* (001) β-tin Si surface (space group I4_1/amd), 4.0 Å film: DFT (PBEsol) calculated E_gap 0.00 eV [experimental value: bulk Si (phase not stated): band gap = 1.12 eV (indirect, intrinsic)]
* monoclinic ordered Sn0.25Ge0.125Si0.625 (space group Pm): DFT (PBE) (remark: doubtful: the gap is so narrow that the bands may be inverted) me* 0.16 m0
* rhombohedral Li2TaNbO6 (space group R3), Hf-for-Ta substitution (Hf_Ta), 1 in 4: DFT (r2SCAN) cell parameter a 5.148 angstrom, c lattice constant 13.93 angstrom, average distance from the dopant site to its 6 nearest neighbors 2.071 angstrom, change in cell volume per atom 1.101 %
* orthorhombic ordered Zr0.5Ti0.5S2 (space group Pmmn), Bi-for-Ti substitution (Bi_Ti), 1 in 4: DFT (PBE) cell parameter a 3.632 angstrom, lattice constant b 4.988 angstrom, average distance from the dopant site to its 6 nearest neighbors 2.743 angstrom
* (001) orthorhombic Mo2C surface (space group Pbcn), 10.4 Å film: PET-OMAD-S (machine-learned potential) γ_surf 3.37 J m⁻²
* InGa4P5 (space group I-4): PET-OMat-S+D3(BJ) (machine-learned potential) formation energy -0.35 eV per atom
* CoNiGe2 (space group Pmc21): DFT-LDA average volume per atom 12.5 Å^3/atom
* Cu2SnS3 (space group Cc), (010) surface, 5.7 Å film: DFT (r2SCAN) (remark: doubtful: it includes the strain energy of another functional's geometry) γ_surf 0.49 J m⁻²
* orthorhombic TiTaSi4 (space group Amm2), neutral vacancy on the Ti sublattice (V_Ti), 30-atom cell, from the pure elements: DFT (PBEsol) formation energy E_f 2.04 eV
* (001) K2NiF4-type Ba2PbO4 surface, 20.1 Å film: DFT (PBE) EA 2.79 eV
* ScAlO3 (space group C2/m), (100) surface, 12.5 Å film: DFT (r2SCAN) (remark: doubtful: it includes the strain energy of another functional's geometry) γ_surf 0.69 J m⁻²
* (100) tetragonal BaFeCoAs2 surface (space group I-4m2), 3.9 Å film: optB86b-vdW (remark: doubtful) mean density of states in a window of roughly ±0.2 eV centred on EF 1.632 states/eV per atom
* RuNiSi2 (space group P4/mmm), (110) surface, 6.2 Å film: DFT (PBEsol) average nearest-neighbour interatomic distance 2.421 angstrom, z_max − z_min of the slab's atomic positions 4.239 angstrom, shortest interatomic distance 2.369 angstrom
* Ti, (0001) film, about 9 Å thick, with Nb for the outermost Ti: WC mean density of states in a window of roughly ±0.2 eV centred on EF 1.880 states/eV per atom
* orthorhombic BaTiO3: DFT (PBEsol) cell parameter a 3.961 angstrom, lattice constant b 5.684 angstrom, c lattice constant 5.707 angstrom [experimental value: a = 3.981, b = 5.671, c = 5.69 Å (diffraction, on the paper's own axes)]
* (001) orthorhombic Sc2SnO5 surface (space group Cmcm), 15.7 Å film: DFT (PBEsol) EA 1.97 eV
* monoclinic PbGeSi6C6Sn2 (space group Pm): r2SCAN+SOC (remark: doubtful: it includes the strain energy of another functional's geometry) formation energy 0.27 eV per atom
* (001) anosovite-type Ta3N5 surface, 5.2 Å film: PW91 (remark: doubtful: it includes the strain energy of another functional's geometry) γ_surf 1.84 J m⁻²
* rhombohedral SrSi2 (space group R-3m), neutral vacancy on the Sr sublattice (V_Sr), 36-atom cell, Si-rich: SevenNet-0 (machine-learned potential) formation energy E_f 0.88 eV
* orthorhombic CoNiAl2 (space group Pmm2): DFT (PBE) average volume per atom 12.5 Å^3/atom
* (010) monoclinic In2GaAl3P3As3 surface (space group Cm), 18.2 Å film: r2SCAN+D3(BJ) (remark: doubtful: it includes the strain energy of another functional's geometry) γ_surf 0.96 J m⁻²
* orthorhombic GeSi2C2Sn (space group Imm2): rev-vdW-DF2 (remark: doubtful: it includes the strain energy of another functional's geometry) formation energy 0.27 eV per atom
* MoSiC2 (space group R3m), (11-20) surface, 9.3 Å film: DFT (PBE) E_vac − EF 4.57 eV
* monoclinic Ti3IrSi4 (space group Pm): DFT (r2SCAN) mean density of states in a window of roughly ±0.4 eV centred on EF 0.515 states/eV per atom
* (010) monoclinic LiSrSbS3 surface (space group P2_1/c), 12.4 Å film: HSE06@PBE calculated lowest direct bandgap 2.027 eV
* (11-20) trigonal ordered Ga0.5Al0.5N surface (space group P3m1), 4.8 Å film: DFT (PBE) EA 3.92 eV
* GeSb2Se2Te2, neutral vacancy on the Se sublattice (V_Se) (6-fold site) in a sheet, 28-atom cell: RPBE (remark: doubtful) ionization energy 5.60 eV
* trigonal NbWSSe3 (space group P3m1), Ta-for-W substitution (Ta_W), 1 in 4: vdW-DF-C09 (remark: doubtful: it includes the strain energy of another functional's geometry) ΔE_sub -0.83 eV
* (110) orthorhombic TaMo2 surface (space group Fmmm), 6.6 Å film: AM05 E_vac − EF 3.44 eV
* tetragonal ordered CuI0.5Br0.5 (space group P-4m2): r2SCAN+D3(BJ) (remark: doubtful: it includes the strain energy of another functional's geometry) ΔE_mix vs. F-43m CuI and F-43m CuBr 8.852 meV per atom
* ScAlIn2O6 (space group Cm): DFT (PBEsol) average volume per atom 11.8 Å^3/atom
* cubic ordered PbTe0.75S0.25 (space group Pm-3m): PET-OMat-S (machine-learned potential) K0 43 GPa